First-principles data

In the lab, CuInSnS4 (alloy, Fd-3m) shows a highest zone-centre phonon of 353 cm⁻¹ (Raman).
Task: estimate the r2SCAN result for orthorhombic CuInSnS4 in Imma, No. 74 (remark: without LO-TO splitting).
Answer: highest Γ-point phonon frequency 353 cm^-1

Task: estimate the r2SCAN+rVV10 result for triclinic Rb4Fe2S5 in P-1, No. 2 (remark: without LO-TO splitting).
Answer: highest Γ-point phonon frequency 385 cm^-1

Q: What does r2SCAN give for Na2ZrSe3 in C2/m (remark: without LO-TO splitting)?
A: The highest Γ-point phonon frequency is 241 cm^-1.

Q: What does r2SCAN give for triclinic Sr4Zr4O11 in P1, No. 1 (remark: without LO-TO splitting)?
A: The highest Γ-point phonon frequency is 781 cm^-1.

Task: estimate the r2SCAN result for triclinic Ag5F7 in P-1, No. 2 (remark: has imaginary modes; without LO-TO splitting).
Answer: highest Γ-point phonon frequency 386 cm^-1

Task: estimate the r2SCAN result for K4SrSi3O9 in Ama2 (remark: has imaginary modes; without LO-TO splitting).
Answer: highest Γ-point phonon frequency 1070 cm^-1

Q: What does r2SCAN give for orthorhombic LaScS3 in Pnma, No. 62 (remark: without LO-TO splitting)?
A: The highest Γ-point phonon frequency is 357 cm^-1.

Task: estimate the r2SCAN result for cubic Co2PtS4 in Fd-3m, No. 227 (remark: without LO-TO splitting).
Answer: highest Γ-point phonon frequency 439 cm^-1

Q: What does r2SCAN+rVV10 give for monoclinic BiSbF8 in P21/m, No. 11 (remark: without LO-TO splitting)?
A: The highest Γ-point phonon frequency is 688 cm^-1.

Q: What does r2SCAN give for hexagonal Tb2Co2I in P63/mmc, No. 194 (remark: without LO-TO splitting)?
A: The highest Γ-point phonon frequency is 256 cm^-1.

Q: What does r2SCAN+U give for monoclinic V5S8 in C2/m, No. 12 (remark: without LO-TO splitting)?
A: The highest Γ-point phonon frequency is 419 cm^-1.

Task: estimate the r2SCAN result for rhombohedral ZnInPS in R3m, No. 160 (remark: without LO-TO splitting).
Answer: highest Γ-point phonon frequency 345 cm^-1

Q: What does r2SCAN+rVV10 give for tetragonal ThP2S6 in P42/m, No. 84 (remark: without LO-TO splitting)?
A: The highest Γ-point phonon frequency is 633 cm^-1.

Q: What does r2SCAN give for cubic Ti7SiN8 in Fm-3m, No. 225 (remark: without LO-TO splitting)?
A: The highest Γ-point phonon frequency is 656 cm^-1.

Q: What does r2SCAN give for triclinic SrRh2(P2O7)2 in P-1, No. 2 (remark: without LO-TO splitting)?
A: The highest Γ-point phonon frequency is 1214 cm^-1.

Q: What does r2SCAN give for monoclinic LiAgV2O4F4 in P2/c, No. 13 (remark: without LO-TO splitting)?
A: The highest Γ-point phonon frequency is 977 cm^-1.

Task: estimate the r2SCAN+U result for monoclinic Ca2TaMoO6 in P21/c, No. 14 (remark: without LO-TO splitting).
Answer: highest Γ-point phonon frequency 805 cm^-1

Q: What does r2SCAN give for BaZn(CO3)2 in R-3 (remark: has imaginary modes; without LO-TO splitting)?
A: The highest Γ-point phonon frequency is 1413 cm^-1.

Task: estimate the r2SCAN result for tetragonal Ag4Au4In in I4/mmm, No. 139 (remark: without LO-TO splitting).
Answer: highest Γ-point phonon frequency 141 cm^-1

Task: estimate the r2SCAN result for orthorhombic LuAlO3 (remark: without LO-TO splitting).
Answer: highest Γ-point phonon frequency 728 cm^-1

Task: estimate the r2SCAN result for monoclinic Au3P11 in Cm, No. 8 (remark: without LO-TO splitting).
Answer: highest Γ-point phonon frequency 478 cm^-1

Experimentally, Er2Sn2O7 (Fd-3m) has a highest zone-centre phonon of 751 cm⁻¹ (Raman).
Task: estimate the r2SCAN result for pyrochlore Er2Sn2O7 (remark: without LO-TO splitting).
Answer: highest Γ-point phonon frequency 758 cm^-1

Task: estimate the r2SCAN result for orthorhombic Y2P4O13 in C2221, No. 20 (remark: without LO-TO splitting).
Answer: highest Γ-point phonon frequency 1310 cm^-1

Task: estimate the r2SCAN result for orthorhombic BaCdO2 in Pnma, No. 62 (remark: without LO-TO splitting).
Answer: highest Γ-point phonon frequency 484 cm^-1

Q: What does r2SCAN+U give for monoclinic Ti4V2O9 in Cc, No. 9 (remark: without LO-TO splitting)?
A: The highest Γ-point phonon frequency is 661 cm^-1.

Task: estimate the r2SCAN result for K4IrO4 in C2/m (remark: without LO-TO splitting).
Answer: highest Γ-point phonon frequency 715 cm^-1

Q: What does r2SCAN give for orthorhombic LaMn2SiN in Cmcm, No. 63 (remark: without LO-TO splitting)?
A: The highest Γ-point phonon frequency is 620 cm^-1.

Q: What does r2SCAN+U give for orthorhombic Co2(SeO3)F2 in Pnma, No. 62 (remark: without LO-TO splitting)?
A: The highest Γ-point phonon frequency is 832 cm^-1.

Task: estimate the r2SCAN+U result for cubic Rb2KMoF6 in Fm-3m, No. 225 (remark: has imaginary modes; without LO-TO splitting).
Answer: highest Γ-point phonon frequency 545 cm^-1

Q: What does r2SCAN give for Co10GeB3 in Fm-3m (remark: has imaginary modes; without LO-TO splitting)?
A: The highest Γ-point phonon frequency is 594 cm^-1.

Task: estimate the r2SCAN result for Na3Cr2H9 in P-3m1 (remark: has imaginary modes; without LO-TO splitting).
Answer: highest Γ-point phonon frequency 1890 cm^-1

Task: estimate the r2SCAN result for hexagonal NbMnGe in P-62m, No. 189 (remark: without LO-TO splitting).
Answer: highest Γ-point phonon frequency 300 cm^-1